Crystal & Symmetry & System & experiment & Theory & Result \\
\hline
Fe2Pd & Fd-3m, no. 227 & - & - & DFT-r2SCAN & atomic volume 13.0 Å³/atom \\
Cs2AuH2 (116) surface & I4/mmm, no. 139 & - & - & r2SCAN+rVV10 & vacuum work function 1.50 eV \\
Mg25SnSe27 & I4mm, no. 107 & - & - & DFT-HSE06 & calculated band-gap energy 1.20 eV \\
LiTh2I3 & I4/mmm, no. 139 & - & - & r2SCAN+rVV10 & heat of formation -0.86 eV/atom \\
CdZn3As2Cl2 & Pmc21 & - & - & r2SCAN+rVV10 & atomic volume 23.5 Å³/atom \\
SiSe & Cmc2_1, no. 36 & - & - & vdW-DF-cx & ρ_calc 3.73 g/cc; E_hull (compound itself excluded from the hull) 39 meV atom⁻¹ \\
B2TeF6 & P3_1, no. 144 & - & - & r2SCAN+rVV10 & bulk modulus B 9 GPa \\
Lu2Sn2O7 & Fd-3m & neutral O vacancy, O-rich & - & DFT-r2SCAN & ΔEf 3.85 eV \\
SnSb2 & R-3m, no. 166 & - & - & rev-vdW-DF2 & atomic volume 30.0 Å³/atom \\
Ti3Te2S4 & P-3m1, no. 164 & - & - & r2SCAN+rVV10 & calculated band-gap energy 0.00 eV \\
RaSnO3 & Pm-3m, no. 221 & - & - & DFT-r2SCAN & hydrogenic donor binding energy 8.7 meV; orbit radius of a donor electron in the hydrogenic model 48.9 Å; effective static dielectric constant seen by a point charge 17.0 \\
Ba3CaMg2Sn3 & P4/nmm & (001) surface & - & DFT-r2SCAN & vacuum work function 1.98 eV \\
RbYO2 & P63/mmc & - & - & DFT-r2SCAN & atomic volume 17.1 Å³/atom \\
Li6InN3 & C2/m, no. 12 & - & - & DFT-r2SCAN & bulk modulus B 80 GPa \\
Cs7Ca2H11 & C2/m, no. 12 & - & - & r2SCAN+U ΔSCF, scaled to measurement & estimated lowest 4f→5d absorption energy of Ce³⁺ 2.15 eV \\
BaB2O4 (001) surface & Pbcn, no. 60 & - & - & r2SCAN+rVV10 & ionization potential (IP) 5.75 eV \\
Cd(NH3)F2·H2O & Cm, no. 8 & - & - & DFT-HSE06 & calculated band-gap energy 5.38 eV \\
ZnGa5TiN7 & Cm & (91-2) surface & - & DFT-r2SCAN & surface formation energy 1.93 J m-2 \\
Bi3Sb5O12 & I-43m, no. 217 & - & - & r2SCAN+rVV10, with faces that a learned potential relaxed and DFT didn't & nanoparticle formation energy ΔEf at a size of 5 nm, using slab models relaxed only with a machine-learned interatomic potential -1.344 eV/atom \\
Ta4Ni2Pt3 & Imm2, no. 44 & - & - & DFT-r2SCAN & heat of formation -0.50 eV/atom \\
KIr2ZnGe2 & P4/nmm & - & - & r2SCAN+rVV10 & atomic volume 22.0 Å³/atom \\
Ta3Re4Al & I4/mmm & (102) surface & - & DFT-r2SCAN & surface formation energy 3.41 J m-2 \\
inverse Heusler Fe2CoGe & - & - & saturation moment per atom 1.25 μB (polycrystal, 5 K, SQUID magnetometry at 5 T) & DFT-r2SCAN & largest atomic magnetic moment 2.84 μB; saturation magnetisation μ_0M_s 1.49 T; abs(P(EF)) 40 %; energy gain of the FM state over the most stable alternative spin configuration 98 meV per magnetic atom \\
CoSe & R3m & - & CoSe (phase not stated): density 7.65 g/cm³ (hexagonal) & DFT-PBEsol & ρ_calc 7.78 g/cc; E_hull (compound itself excluded from the hull) 69 meV atom⁻¹; density of states at the Fermi level 0.77 per eV per atom \\